## stishovite (silica), at 4 GPa
LDA results
V/N: 7.6 Å3/atom
experiment: SiO2 (P42/mnm) at ambient pressure: volume 7.77 Å³/atom (300 K, diffraction)

## Ta2GeSi3 (P4mm)
r2SCAN results
phonon-induced electrical resistivity parallel to the basal plane at room temperature: 9.677 μΩ cm
300 K lattice-scattering resistivity along c: 13.53 μΩ cm
total EPC strength λ: 0.296
electron mean free path at room temperature: 12.95 nm
experiment: TaGe0.5Si1.5 (alloy, P6222): resistivity 73 μΩ cm (298 K)

## cubic silver oxide (Pn-3m, No. 224), at 12 GPa
r2SCAN results
V/N: 16.1 Å3/atom
experiment: Ag2O (Pn-3m) at ambient pressure: volume 17.98 Å³/atom (diffraction)

## tetragonal Al₂PSb (P-4m2, No. 115), +0.75% uniaxial strain along [001]
PBEsol results
remark: doubtful
average electron effective mass: 0.26 m_e

## tetragonal osmium dioxide (P4₂/mnm, No. 136), on the lattice of RhO2
PBEsol results
mean nearest-neighbour (NN) spacing: 1.931 Å
mean bond length between the Os site and its 6 nearest neighbours: 1.956 Å

## cubic W₃Ni (Pm-3m, No. 221)
PBEsol results
elastic stiffness c44: 163.6 GPa
ħω_p (directional average): 6.999 eV
ρ × λ (directional average): 6.318 10⁻¹⁶ Ω m²
isotropic Poisson ratio (VRH): 0.359
longitudinal wave velocity of the polycrystalline aggregate: 4.866 km/s
aggregate shear-wave velocity VS: 2.279 km/s

## zinc-blende GaP (F-43m), +1.6% biaxial strain in the (001) plane
revTPSS results
V/N: 20.7 Å3/atom
experiment: unstrained GaP (F-43m): volume 20.24 Å³/atom (diffraction)

## tetragonal PbSiO₄ (I4₁md, No. 109)
PBEsol0 results
computed band-gap energy: 2.90 eV